DFT results

HSE06 gives Mg4GeSnO8 [P2/m, #10] a calculated direct gap Eg,dir of 4.905 eV.

LDA predicts that KN3 (potassium nitride) [P4/mmm, #123] (remark: without LO-TO splitting) has a highest Γ-point phonon frequency of 2196 cm^-1. Measurements on KN3 (I4/mcm) find a highest zone-centre phonon of 2002 cm⁻¹ (infrared).